Mg3Zn4S5Se2 in R3m was studied in DFT (r2SCAN), where its lattice parameter a equals 3.937 Å and its unit cell dimension c equals 68.17 Å.
Within DFT (r2SCAN), a Zn-for-Si substitution (site 2 of 2) in moganite (silicon(IV) oxide) (on 1 of 18 sublattice sites) is found to have a lattice parameter a of 13.89 Å, a unit-cell parameter b of 4.915 Å, a unit cell dimension c of 8.729 Å, an avg. dopant–NN distance (4 neighbors) of 1.849 Å and a lattice volume change on a per-atom basis of 1.677 %.
An Ir-for-Ag substitution in monoclinic disilver carbonate (on 1 of 12 sublattice sites) was studied in DFT (r2SCAN), where its lattice parameter a equals 3.188 Å, its unit-cell parameter b equals 9.717 Å, its unit cell dimension c equals 5.001 Å, its avg. dopant–NN distance (3 neighbors) equals 2.073 Å and its lattice volume change on a per-atom basis equals 1.647 %.
γ-TeO2 in P212121 was studied in DFT (r2SCAN), where its lattice parameter a equals 4.433 Å, its unit-cell parameter b equals 4.883 Å and its unit cell dimension c equals 8.784 Å. Measurements on it find a = 4.351, b = 4.898, c = 8.576 Å (diffraction, on the paper's own axes).
Pb substituting for Nb in TaNbW2 in F-43m (1 in 8) was studied in DFT (r2SCAN), where its lattice parameter a equals 6.469 Å, its avg. dopant–NN distance (8 neighbors) equals 2.857 Å and its lattice volume change on a per-atom basis equals 1.143 %.
A S-for-O substitution (site 1 of 4) in orthorhombic La3GaO6 in Cmc21 (on 1 of 24 sublattice sites) was studied in hybrid DFT (HSE06), where its lattice parameter a equals 9.434 Å, its unit-cell parameter b equals 11.94 Å, its unit cell dimension c equals 5.748 Å, its mean dopant–nearest-neighbour distance equals 2.157 Å and its lattice volume change on a per-atom basis equals 2.870 %.
monoclinic Ru2RhCo4 in Cm was studied in DFT-PBEsol, where its lattice parameter a equals 4.467 Å, its unit-cell parameter b equals 2.580 Å, its unit cell dimension c equals 14.45 Å, its density equals 10.84 g/cm^3, its average distance from each atom to its closest neighbor equals 2.482 Å and its average distance between Rh and its 12 nearest neighbours equals 2.603 Å.
Within DFT (r2SCAN), a Ru-for-Ir substitution (8-fold site) in tetragonal Ir2PtNiAl4 in P4mm (on 1 of 8 sublattice sites) is found to have a lattice parameter a of 2.966 Å, a unit cell dimension c of 12.04 Å, an avg. dopant–NN distance (8 neighbors) of 2.563 Å and a lattice volume change on a per-atom basis of -0.202 %.
orthorhombic ZnSnAsSb in I212121 was studied in DFT (r2SCAN), where its lattice parameter a equals 6.096 Å, its unit-cell parameter b equals 6.098 Å and its unit cell dimension c equals 12.21 Å.
An O-for-N substitution (site 2 of 2) in trigonal Ti8Al2C3N3 in P-3m1 (doped with 11.1% oxygen) was studied in DFT (r2SCAN), where its lattice parameter a equals 3.031 Å, its unit cell dimension c equals 23.45 Å, its avg. dopant–NN distance (6 neighbors) equals 2.155 Å and its lattice volume change on a per-atom basis equals 0.043 %.
A Fe-for-Ru substitution in cubic RuPdGa2 in Fm-3m (on 1 of 8 sublattice sites) was studied in DFT (r2SCAN), where its lattice parameter a equals 6.049 Å, its avg. dopant–NN distance (8 neighbors) equals 2.588 Å and its lattice volume change on a per-atom basis equals -0.294 %.
Within DFT-PBEsol, a Re-for-Mo substitution (site 2 of 4) in a sheet of TiMo4S8Se2 (on 1 of 8 sublattice sites) is found to have a lattice parameter a of 3.179 Å, a unit-cell parameter b of 13.95 Å, a vertical height h between the lowest and highest atoms of 3.313 Å, an avg. dopant–NN distance (6 neighbors) of 2.376 Å and a relative variation of the area per atom of -0.341 %.